Calculated properties

DFT-r2SCAN run on HfGeSi₂O₈ (C222, orthorhombic) finished: unit cell dimension a = 5.163 angstrom, unit-cell edge length b = 9.276 angstrom, c = 5.175 angstrom, D_calc = 5.833 g/cc, mean nearest-neighbor separation = 1.814 angstrom
DFT-PBEsol run on Ta₃Al₃C₅ (P6₃/mmc, hexagonal), +1% strain applied along the [11̄00] axis finished: unit cell dimension a = 3.264 angstrom, c = 26.57 angstrom, D_calc = 9.318 g/cc, mean nearest-neighbor separation = 2.083 angstrom, minimum distance from Al to its nearest neighbors = 1.879 angstrom, first-shell Al bond distance (max.) = 2.032 angstrom
rev-vdW-DF2 run on Pb2Bi2Se5 (P-3m1), -1% biaxial strain in the (0001) plane finished: unit cell dimension a = 4.204 angstrom, c = 16.95 angstrom, D_calc = 7.857 g/cc, mean nearest-neighbor separation = 2.971 angstrom, minimum distance from Pb to its nearest neighbors = 3.048 angstrom, first-shell Pb bond distance (max.) = 3.058 angstrom; vs measured: unstrained Pb2Bi2Se5 (Pb2Bi2Se5 type, P-3m1): a = 4.22, c = 16.42 Å
DFT-PBEsol run on CoMnO₃ (R3̄, rhombohedral), biaxially strained by +0.8% in the (0001) plane (remark: not the ground state) finished: unit cell dimension a = 4.889 angstrom, c = 13.61 angstrom, D_calc = 5.726 g/cc, mean nearest-neighbor separation = 1.912 angstrom, minimum distance from Mn to its nearest neighbors = 1.896 angstrom, first-shell Mn bond distance (max.) = 1.933 angstrom; vs measured: unstrained CoMnO3 (ilmenite, R-3): a = 4.933, c = 13.71 Å (298 K)
DFT-PBE run on GeSi₉ (R3m, rhombohedral) finished: unit cell dimension a = 3.885 angstrom, c = 47.57 angstrom, D_calc = 2.608 g/cc, mean nearest-neighbor separation = 2.371 angstrom
DFT-PBE run on tantalum pentoxide (Ta₂O₅) (Cmmm, orthorhombic), -2% strain applied along the [010] axis finished: unit cell dimension a = 3.910 angstrom, unit-cell edge length b = 12.88 angstrom, c = 3.886 angstrom, D_calc = 7.500 g/cc, mean nearest-neighbor separation = 1.942 angstrom, minimum distance from Ta to its nearest neighbors = 1.897 angstrom; vs measured: unstrained Ta2O5 (phase not stated): density 8.2 g/cm³ (printed as specific gravity)
DFT-PBE run on Bi₂RuFeO₆ (R3, rhombohedral), +3% strain applied along the [0001] axis finished: unit cell dimension a = 5.626 angstrom, c = 14.25 angstrom, D_calc = 8.556 g/cc, mean nearest-neighbor separation = 2.082 angstrom, minimum distance from Fe to its nearest neighbors = 1.974 angstrom, first-shell Fe bond distance (max.) = 2.213 angstrom
DFT-PBE run on La₂FeAlO₆ (R3̄, rhombohedral) (remark: not the ground state) finished: unit cell dimension a = 5.537 angstrom, c = 13.37 angstrom, D_calc = 6.410 g/cc, mean nearest-neighbor separation = 2.036 angstrom
DFT-PBEsol run on Li4NCl (R-3m) finished: unit cell dimension a = 3.612 angstrom, c = 19.62 angstrom, D_calc = 1.735 g/cc, mean nearest-neighbor separation = 2.068 angstrom, minimum distance from Cl to its nearest neighbors = 2.492 angstrom, first-shell Cl bond distance (max.) = 2.492 angstrom; vs measured: a = 3.661, c = 19.743 Å (powder X-ray diffraction)
DFT-PBEsol run on manganese telluride (MnTe) (Cmc2₁, orthorhombic), +0.75% strain applied along the [010] axis finished: unit cell dimension a = 4.371 angstrom, unit-cell edge length b = 7.433 angstrom, c = 7.166 angstrom, D_calc = 5.207 g/cc, mean nearest-neighbor separation = 2.658 angstrom, minimum distance from Te to its nearest neighbors = 2.658 angstrom; vs measured: unstrained MnTe (hexagonal, P63/mmc): density 6.2 g/cm³
DFT-PBE run on vanadium pentoxide (V₂O₅) (Cmmm, orthorhombic) finished: unit cell dimension a = 3.640 angstrom, unit-cell edge length b = 12.31 angstrom, c = 3.642 angstrom, D_calc = 3.702 g/cc, mean nearest-neighbor separation = 1.820 angstrom; vs measured: V2O5 (orthorhombic, Pmmn): density 3.35 g/cm³
DFT-r2SCAN run on Chevrel-phase BaMo₆S₈, biaxially strained by -1% in the (0001) plane finished: unit cell dimension a = 9.274 angstrom, c = 11.89 angstrom, D_calc = 5.452 g/cc, mean nearest-neighbor separation = 2.455 angstrom, minimum distance from Ba to its nearest neighbors = 3.009 angstrom, first-shell Ba bond distance (max.) = 3.212 angstrom; vs measured: unstrained BaMo6S8 (R-3): a = 9.277, c = 11.793 Å (177 K, diffraction)
DFT-PBE run on Mg3Cd2Zn3O8 (P3m1), -3% uniaxial strain along [1-100] finished: unit cell dimension a = 3.292 angstrom, c = 22.01 angstrom, D_calc = 4.894 g/cc, mean nearest-neighbor separation = 2.008 angstrom, minimum distance from O to its nearest neighbors = 1.975 angstrom, first-shell O bond distance (max.) = 2.229 angstrom
DFT-r2SCAN run on BaTiTe₃ (P6₃/mmc, hexagonal) finished: unit cell dimension a = 7.688 angstrom, c = 6.369 angstrom, D_calc = 5.786 g/cc, mean nearest-neighbor separation = 2.990 angstrom, minimum distance from Te to its nearest neighbors = 2.777 angstrom, first-shell Te bond distance (max.) = 2.777 angstrom
DFT-PBEsol run on MgCdZn₂S₄ (P3m1, trigonal), biaxially strained by -0.5% in the (0001) plane finished: unit cell dimension a = 3.891 angstrom, c = 12.96 angstrom, D_calc = 3.865 g/cc, mean nearest-neighbor separation = 2.371 angstrom, minimum distance from S to its nearest neighbors = 2.316 angstrom, first-shell S bond distance (max.) = 2.510 angstrom
DFT-r2SCAN run on CuAgIn5Sn (P4mm), at 0.5 GPa finished: unit cell dimension a = 3.181 angstrom, c = 17.82 angstrom, D_calc = 7.958 g/cc, mean nearest-neighbor separation = 2.987 angstrom, minimum distance from Cu to its nearest neighbors = 2.818 angstrom, first-shell Cu bond distance (max.) = 2.819 angstrom
DFT-PBE run on silica (SiO₂) (Pna2₁, orthorhombic), +1.5% strain applied along the [001] axis finished: unit cell dimension a = 5.126 angstrom, unit-cell edge length b = 7.135 angstrom, c = 5.173 angstrom, D_calc = 2.109 g/cc, mean nearest-neighbor separation = 1.625 angstrom, minimum distance from O to its nearest neighbors = 1.624 angstrom; vs measured: unstrained SiO2 (hexagonal quartz-like): density 2.65 g/cm³
DFT-PBE run on Zn₆SeS₂Te₃ (P31m, trigonal) finished: unit cell dimension a = 7.168 angstrom, c = 6.796 angstrom, D_calc = 5.042 g/cc, mean nearest-neighbor separation = 2.460 angstrom
DFT-r2SCAN run on CoNiSi₄ (R3̄m, rhombohedral), biaxially strained by -2% in the (0001) plane finished: unit cell dimension a = 3.692 angstrom, c = 18.73 angstrom, D_calc = 5.181 g/cc, mean nearest-neighbor separation = 2.276 angstrom, minimum distance from Ni to its nearest neighbors = 2.291 angstrom, first-shell Ni bond distance (max.) = 2.349 angstrom
DFT-r2SCAN run on Ta₃AlC₂ (P6₃/mmc, hexagonal) finished: unit cell dimension a = 3.091 angstrom, c = 19.20 angstrom, D_calc = 12.42 g/cc, mean nearest-neighbor separation = 2.303 angstrom; vs measured: a = 3.09, c = 19.16 Å, density 12.2 g/cm³ (theoretical density from lattice parameters)
DFT-r2SCAN run on W₃Ge₂Si₄ (Cm, monoclinic), biaxially strained by +0.75% in the (001) plane finished: unit cell dimension a = 8.631 angstrom, unit-cell edge length b = 3.274 angstrom, c = 9.739 angstrom, D_calc = 10.57 g/cc, mean nearest-neighbor separation = 2.613 angstrom, minimum distance from Ge to its nearest neighbors = 2.607 angstrom
DFT-PBEsol run on TiCrC₂ (R3̄m, rhombohedral), biaxially strained by +0.8% in the (0001) plane finished: unit cell dimension a = 2.954 angstrom, c = 14.36 angstrom, D_calc = 5.691 g/cc, mean nearest-neighbor separation = 2.065 angstrom, minimum distance from Ti to its nearest neighbors = 2.121 angstrom, first-shell Ti bond distance (max.) = 2.121 angstrom
DFT-PBEsol run on In₂GaSe₂S, 2D sheet, uniaxial ε = -0.75% along the shortest lattice translation finished: unit cell dimension a = 3.818 angstrom, unit-cell edge length b = 20.06 angstrom, mean nearest-neighbor separation = 2.510 angstrom, thickness d from the bottommost to the topmost atom = 5.262 angstrom, minimum distance from In to its nearest neighbors = 2.539 angstrom, first-shell In bond distance (max.) = 2.764 angstrom
DFT-r2SCAN run on L12 Pt₃Sn finished: unit cell dimension a = 4.030 angstrom, D_calc = 17.87 g/cc, mean nearest-neighbor separation = 2.849 angstrom, minimum distance from Sn to its nearest neighbors = 2.849 angstrom, first-shell Sn bond distance (max.) = 2.849 angstrom; vs measured: a = 4 Å (L1_2)